[r2SCAN+D4] As2SeS2 [P21/c]: shear modulus = 14 GPa, Young's modulus E = 34 GPa
[r2SCAN+D4] Sb8Te9 [R-3m]: shear modulus = 19 GPa, Young's modulus E = 48 GPa
[r2SCAN meta-GGA] Au3SnP7 [P21/m]: shear modulus = 51 GPa, Young's modulus E = 129 GPa
[r2SCAN+U+rVV10] InCr(BO3)2 [R-3]: shear modulus = 98 GPa, Young's modulus E = 252 GPa
[r2SCAN meta-GGA] LaRu2Si2N [I4/mmm]: shear modulus = 68 GPa, Young's modulus E = 182 GPa
[r2SCAN meta-GGA] NiAs-type NiTe [P63/mmc]: shear modulus = 34 GPa, Young's modulus E = 85 GPa
[r2SCAN meta-GGA] Ba2YNbO6 [Fm-3m]: shear modulus = 85 GPa, Young's modulus E = 214 GPa; vs lab value: Young's modulus = 217 GPa (nanoindentation)
[r2SCAN meta-GGA] Ni5GaAl2 [Cmmm]: shear modulus = 84 GPa, Young's modulus E = 218 GPa
[r2SCAN+rVV10] Ba2YGaTe5 [Cmc21]: shear modulus = 17 GPa, Young's modulus E = 44 GPa
[r2SCAN meta-GGA] Ag2InGaS4 [I-4]: shear modulus = 17 GPa, Young's modulus E = 48 GPa
[r2SCAN meta-GGA] MnRu4Ga3 [I4/mmm]: shear modulus = 115 GPa, Young's modulus E = 296 GPa
[r2SCAN meta-GGA] Ba2MnB6O12 [R-3]: shear modulus = 30 GPa, Young's modulus E = 77 GPa
[r2SCAN meta-GGA] Ba3Si4P6 [P21/m]: shear modulus = 34 GPa, Young's modulus E = 86 GPa
[r2SCAN meta-GGA] Sr2Ga2F10·H2O [Cmce]: shear modulus = 35 GPa, Young's modulus E = 91 GPa
[r2SCAN meta-GGA] Zr3Ir [I-42m]: shear modulus = 28 GPa, Young's modulus E = 78 GPa
[r2SCAN meta-GGA] Pt3BiSbSe2 [C2/m]: shear modulus = 17 GPa, Young's modulus E = 47 GPa
[r2SCAN meta-GGA] Er2PdAl3 [P63/mmc]: shear modulus = 65 GPa, Young's modulus E = 159 GPa
[r2SCAN meta-GGA] ThAsS [P4/nmm]: shear modulus = 53 GPa, Young's modulus E = 136 GPa
[r2SCAN+rVV10] Ca2Cu6P5 [I4/mmm]: shear modulus = 57 GPa, Young's modulus E = 147 GPa
[r2SCAN+rVV10] K3I2Br [P-3m1]: shear modulus = 8 GPa, Young's modulus E = 20 GPa
[r2SCAN meta-GGA] α-GdB3O6: shear modulus = 45 GPa, Young's modulus E = 121 GPa
[r2SCAN meta-GGA] Ti3W [P4/mmm]: shear modulus = 34 GPa, Young's modulus E = 94 GPa
[r2SCAN+rVV10] BiSbO4 [P21/c]: shear modulus = 52 GPa, Young's modulus E = 132 GPa
[r2SCAN meta-GGA] La2GeS [I41/amd]: shear modulus = 41 GPa, Young's modulus E = 101 GPa
[r2SCAN meta-GGA] MoZn7 [Fm-3m]: shear modulus = 51 GPa, Young's modulus E = 135 GPa
[r2SCAN meta-GGA] MgV2Ru3 [P-3m1]: shear modulus = 117 GPa, Young's modulus E = 301 GPa
[r2SCAN meta-GGA] Ni4Al [I4/m]: shear modulus = 86 GPa, Young's modulus E = 226 GPa
[r2SCAN meta-GGA] Na15Sn4 [I-43d]: shear modulus = 9 GPa, Young's modulus E = 22 GPa
[r2SCAN meta-GGA] Mg14AlSn [P-6m2]: shear modulus = 19 GPa, Young's modulus E = 51 GPa
[r2SCAN meta-GGA] GdPdZn [P-62m]: shear modulus = 29 GPa, Young's modulus E = 78 GPa
[r2SCAN meta-GGA] V2RuGe [Ama2]: shear modulus = 118 GPa, Young's modulus E = 300 GPa
[r2SCAN meta-GGA] Na5Ru19P12 [P-62m]: shear modulus = 63 GPa, Young's modulus E = 169 GPa